HSE06 run on Si3GeN4O2 (P1) (remark: doubtful: it includes the strain energy of another functional's geometry) finished: energy of mixing ΔE_mix (reference states: Si₂N₂O and Ge₂N₂O, both in space group Cmc21) = 2.178 meV/atom
r2SCAN+D3(BJ) run on zirconium tin platinum sulfide (Zr₂SnPtS₈) (C2/m), two-dimensional (2D) nanosheet, 1 layer finished: cleavage energy Ecl = 0.33 J m⁻²
PBE run on intermetallic Fe₄PtNi₃ (Cmmm), Ir_Pt center, 1 in 4 finished: ΔE_sub = 0.45 eV
AM05 run on AlBN₂ (P3m1), Ge_B center, 1 in 9 finished: net spin magnetization integrated over the cell = 0.969 μB, largest atomic spin magnetic moment = 0.246 μB
r2SCAN run on ordered Ta₀.₅Nb₀.₅Al₃ (C2/m), (010) facet, 7.7 Å film finished: DOS within ~0.2 eV of EF = 0.518 states/eV per atom
PBE run on calcium zinc antimonide (CaZn₂Sb₂) (P-3m1), Ag_Ca center, 1 in 6 finished: lattice parameter a = 4.452 Å, lattice parameter c = 7.505 Å, mean distance between the dopant and its 6 nearest neighbours = 3.096 Å, relative change in volume per atom = -1.576 %
PBEsol run on intermetallic VCr (Pm-3m), Ni_Cr center, 1 in 16 finished: DOS within ~0.4 eV of EF = 0.852 states/eV per atom
PBE0 run on ferroelectric LiTaO₃ (R3c), Hf_Ta center, 25% Hf finished: calculated energy gap between occupied and unoccupied states = 0.000 eV, net spin magnetization integrated over the cell = 1 μB, largest atomic spin magnetic moment = 0.283 μB
HSE06+D3(BJ) run on Al4P2AsSb (Pm) finished: calculated largest gap near EF = 1.324 eV, calculated energy gap between occupied and unoccupied states = 1.324 eV
PET-OMAD-S (machine-learned potential) run on Hf3TiC2N2 (P4mm) finished: lowest ω_opt(Γ) (< 0 if imaginary) = 102.6 cm⁻¹
LDA (VWN) run on ZrNCl (R-3m), sheet, 1 layer finished: calculated electronic band gap = 1.87 eV; vs experiment: bulk ZrNCl (R-3m): band gap = 3.0 eV
PBE run on rock-salt TbN finished: net spin moment = 3.03 μB/atom; vs experiment: saturation moment per atom = 3.15 μB (0 K)